DFT results

We ran PET-MAD-S 1.6 (machine-learned potential) on In3Al2N2P3 (space group R3m) (-1% (0001) biaxial strain) and found that its average volume per atom is 18.9 Å3/atom.
We ran MACE-MPA-0 (machine-learned potential) on SnSb2O6 (space group C2/c) (-1.6% (001) biaxial strain) and found that its average volume per atom is 13.3 Å3/atom.
When cobalt digermanide (CoGe2) (space group Cmce) (+4.5% (100) biaxial strain) is calculated with GGA-PBEsol, the average volume per atom is 14.8 Å3/atom.
When Nb4W5Co (space group P4/mmm) is calculated with PET-OMat-S (machine-learned potential), the average volume per atom is 16.4 Å3/atom.
When Co2NiAl3 (space group P4/mmm) is calculated with GGA-PBEsol, the average volume per atom is 11.4 Å3/atom.
We ran r2SCAN meta-GGA on barium chromate (BaCrO4) (space group I41/a) (-0.5% uniaxial strain parallel to [100]) and found that its average volume per atom is 15.7 Å3/atom. When unstrained BaCrO4 (Pnma) is measured, the volume is 15.38 Å³/atom (diffraction).
We ran PET-OMat-S (machine-learned potential) on Ga2STe2 (space group Imm2) and found that its average volume per atom is 30.2 Å3/atom.
When Hf3MoN3 (space group R3m) is calculated with r2SCAN meta-GGA, the average volume per atom is 12.7 Å3/atom.
When PbSnCdSe3 (space group Imm2) is calculated with r2SCAN meta-GGA, the average volume per atom is 26.7 Å3/atom.
When C5H6N2O4 (space group P-1) (+1% (010) biaxial strain) is calculated with HSE06+D3, the average volume per atom is 9.6 Å3/atom. As measured, unstrained C5H6N2O4 (P-1) has a volume of 9.88 Å³/atom (293 K, diffraction).
When ordered GaSe0.75S0.25 (space group P63mc) (+1.2% uniaxial strain parallel to [1-100]) is calculated with MACE-MPA-0+D3(BJ) (machine-learned potential), the average volume per atom is 24.2 Å3/atom.
We ran PET-OMat-S (machine-learned potential) on CdMoF6 (space group R-3) and found that its average volume per atom is 16.9 Å3/atom.